{"compound": "CrB (001)", "space_group": "Cmcm", "system": "slab thickness = 5.8 Å", "measured": "CrB (Cmcm): work function = 3.03 eV (298 K)", "method": "DFT (PBEsol)", "remark": "doubtful", "work function Φ [eV]": 4.68}
{"compound": "NaAuSe", "space_group": "P63/mmc", "system": "(11-20) surface, 8.8 Å film", "method": "hybrid DFT (HSE06)", "calculated electronic band gap [eV]": 2.97}
{"compound": "AgCuNiSn (100)", "space_group": "Pmn21", "system": "slab thickness = 6.7 Å", "method": "DFT (PBE)", "surface energy per unit area [J/m²]": 0.90}
{"compound": "NiPt3O8", "space_group": "P-3m1", "method": "rev-vdW-DF2", "volume per atom [A^3/atom]": 11.3}
{"compound": "PtPdSi2 (010)", "space_group": "Pmn21", "system": "slab thickness = 5.6 Å", "method": "DFT (PBE)", "work function Φ [eV]": 4.94}
{"compound": "Ge5C3", "space_group": "Cm", "system": "(010) surface, 5.0 Å film", "method": "PET-OMat-S (machine-learned potential)", "surface energy per unit area [J/m²]": 0.28}
{"compound": "marcasite-type FeSe2", "space_group": "Pnnm", "measured": "volume = 16.48 Å³/atom (50 K, diffraction)", "method": "SevenNet-l3i5 (machine-learned potential)", "volume per atom [A^3/atom]": 16.7}
{"compound": "In2SeS", "space_group": "Cm", "system": "2D sheet, 1 monolayer", "method": "HSE06@PBE", "calculated E_g (direct) [eV]": 2.547}
{"compound": "MnFeAs", "space_group": "P-62m", "measured": "volume = 13.38 Å³/atom (diffraction)", "method": "SevenNet-l3i5 (machine-learned potential)", "volume per atom [A^3/atom]": 13.0}
{"compound": "cubic SrF2", "space_group": "Fm-3m", "measured": "formation enthalpy = -1216 kJ/mol (298 K)", "method": "WC", "remark": "doubtful: it includes the strain energy of another functional's geometry", "heat of formation [eV per atom]": -3.94}
{"compound": "W6Mo (110)", "space_group": "C2/m", "system": "slab thickness = 13.0 Å", "method": "revPBE", "remark": "doubtful: it includes the strain energy of another functional's geometry", "surface energy per unit area [J/m²]": 3.50}
{"compound": "GaAlP2", "space_group": "R3m", "method": "DFT (PBEsol)", "unit-cell parameter a [Å]": 3.839, "lattice parameter c [Å]": 19.32}
{"compound": "CoZnTe2", "space_group": "P-4m2", "system": "neutral Te vacancy, under +3% of biaxial strain in the (001) plane, 32-atom cell, from the pure elements", "method": "DFT (PBEsol)", "formation energy [eV]": 3.36}
{"compound": "AlFe2Si (110)", "space_group": "Fm-3m", "system": "slab thickness = 7.9 Å", "method": "DFT (PBEsol)", "remark": "doubtful", "work function Φ [eV]": 4.91}
{"compound": "hcp Li", "space_group": "P63/mmc", "measured": "volume = 21.34 Å³/atom (78 K, diffraction)", "method": "DFT (PBE)", "volume per atom [A^3/atom]": 20.1}
{"compound": "ZrMoS4", "space_group": "Cm", "method": "PBE+D3(BJ)", "unit-cell parameter a [Å]": 11.85, "b-axis length [Å]": 3.313, "lattice parameter c [Å]": 5.857, "density [g/cc]": 4.638, "average nearest-neighbor distance ⟨d_NN⟩ [Å]": 2.442, "conventional-cell β [deg]": 100.7}
{"compound": "Zn5SSe3Te", "space_group": "Imm2", "method": "SevenNet-l3i5 (machine-learned potential)", "remark": "without LO-TO splitting", "top zone-centre optical mode [cm^-1]": 270}
{"compound": "ZrNiAl", "space_group": "P-62m", "method": "DFT (r2SCAN)", "density of states N(E) averaged over approximately E_F ± 0.2 eV [states/eV per atom]": 0.470}
{"compound": "4H-Ge", "space_group": "P63/mmc", "measured": "a = 3.99, c = 13.107 Å (4-layer polytype, powder X-ray diffraction refinement); Ge (diamond structure, Fd-3m): density = 5.4 g/cm³", "method": "DFT (PBE)", "unit-cell parameter a [Å]": 4.071, "lattice parameter c [Å]": 13.35, "density [g/cc]": 5.037, "average nearest-neighbor distance ⟨d_NN⟩ [Å]": 2.491, "minimum pair distance r_min (H atoms omitted) [Å]": 2.488}
{"compound": "GaAl3Sb4 (11-20)", "space_group": "R3m", "system": "slab thickness = 8.8 Å", "method": "DFT-LDA", "electron affinity χ [eV]": 4.08}
{"compound": "MnTe2", "space_group": "Pa-3", "measured": "volume = 27.89 Å³/atom (diffraction)", "method": "PET-OMat-S (machine-learned potential)", "volume per atom [A^3/atom]": 21.4}
{"compound": "WSSe", "space_group": "Cm", "system": "2D sheet, 1 monolayer", "method": "r²SCAN+rVV10", "electron affinity χ [eV]": 3.76}
{"compound": "HfO2 (100)", "space_group": "Pca21", "system": "slab thickness = 7.9 Å", "measured": "HfO2 (phase not stated): electron affinity = 2.5 eV", "method": "PW91", "electron affinity χ [eV]": 3.05}
{"compound": "Cu2CoO3 (100)", "space_group": "Pmmn", "system": "slab thickness = 5.7 Å", "method": "DFT (PBE)", "remark": "not the ground state", "work function Φ [eV]": 5.85}